DFT results

At the HISS level, VTaS4 (No. 13) (remark: doubtful: a missing or small moment may come from starting with too little spin, or none) shows a theoretical band gap of 0.00 eV.

At the HSE06 level, PdAl3Bi3 (No. 107) (at the lattice parameters of PdIn3Bi3) shows a theoretical band gap of 0.00 eV.

According to HSE06, CsCl-type neptunium arsenide has a theoretical band gap of 0.00 eV.

According to HSE12s, BaAl4O7 (No. 15) has a theoretical band gap of 5.74 eV.

According to rMS-RPBEl, NbSn4S6Se4 (P3m1) (+3.6% shear strain between [11-20] and [1-100]) has a theoretical band gap of 0.00 eV.

According to evGW@r²SCAN, orthorhombic BaCu2Se2 (+1.5% equibiaxial strain in (001)) has a theoretical band gap of 1.36 eV. As measured, unstrained BaCu2Se2 (Pnma) has a band gap of 1.63 eV (diffuse reflectance).

According to GGA-PBEsol, Ag3Rh3Ir6Al4 (No. 8) (at the lattice parameters of Ag3Rh3Co6Al4) has a theoretical band gap of 0.00 eV.

At the GGA-PBEsol level, ordered PbS0.25Se0.5Te0.25 (No. 160) shows a theoretical band gap of 0.29 eV.

According to HSE06, Cd4Pb3S6Se (R3m) has a theoretical band gap of 1.32 eV.

According to LDA, FeZn3O4 (No. 38) (up-up-down magnetic order) has a theoretical band gap of 0.00 eV.

According to r²SCAN, ordered Sn0.25Ge0.75Se0.75Te0.125S0.125 (No. 44) has a theoretical band gap of 0.49 eV.

At the HSE06 level, Ag2Ir5 (I4/mmm) (on the lattice of Ag2Cu5) shows a theoretical band gap of 0.00 eV.

According to GW (G0W0 from PBEsol), ZrGe2Si3N8 (No. 9) has a theoretical band gap of 4.41 eV.

According to TASK, CuZn2GaTe4 (I-42m) has a theoretical band gap of 1.54 eV.

At the HSE06 level, Ta6V2Au (Immm) shows a theoretical band gap of 0.00 eV.

According to LAK, ordered AgCNTe0.5Se0.5 (No. 156) has a theoretical band gap of 1.43 eV.

According to HSE06, Sc2ZrNiCu2Ga3 (Ima2) has a theoretical band gap of 0.00 eV.

At the HSE06 level, Cd3STe2 (No. 44) (-2% equibiaxial strain in (001)) shows a theoretical band gap of 1.09 eV.

At the DD-r²SCANH level, C16H11IO (No. 1) shows a theoretical band gap of 4.17 eV.

According to GAM, Ca3SiO (No. 74) ((010) plane strained biaxially by -4.5%, remaining dimensions unchanged) has a theoretical band gap of 0.00 eV. As measured, unstrained Ca3SiO (Imma) has a band gap of 0.87 eV (powder, diffuse reflectance).

According to r²SCAN, Mo5W4 (No. 164) has a theoretical band gap of 0.00 eV.

According to HSE06, BaFeSbO6 (No. 149) (at the lattice parameters of BaRuSbO6) has a theoretical band gap of 2.11 eV.

According to vdW-DF-cx, BaNiO3-type barium titanium selenide (-1% uniaxial strain parallel to [0001]) has a theoretical band gap of 0.00 eV. Measurements on unstrained BaTiSe3 (P63/mmc) find a band gap of 0.2 eV (polarised FTIR transmission).

At the LC-ωPBE level, sodium chromium disulfide (NaCrS2) (No. 164) shows a theoretical band gap of 7.02 eV.

According to LDA+U, MgSnSSe (No. 186) has a theoretical band gap of 1.07 eV.

At the GGA-PBEsol level, Fe2PtAl3 (No. 123) (-1% uniaxial strain parallel to [100]) shows a theoretical band gap of 0.00 eV.

At the HSE06+D3 level, C8H7BrSe2 (No. 2) shows a theoretical band gap of 1.74 eV.

At the GGA-PBEsol level, CrRh2Sn (I4/mmm) shows a theoretical band gap of 0.00 eV.

According to HSE06, Pt3Cu2 (No. 166) (at 20 GPa) has a theoretical band gap of 0.00 eV.

According to DD-r²SCANH, Te2SeSO8 (No. 8) (-1.6% uniaxial strain parallel to [100]) has a theoretical band gap of 5.02 eV.

At the GGA-PBEsol level, CoPtSi4 (P4/mmm) shows a theoretical band gap of 0.00 eV.

According to evGW@r²SCAN, Ga5N2P2As (No. 44) has a theoretical band gap of 1.59 eV.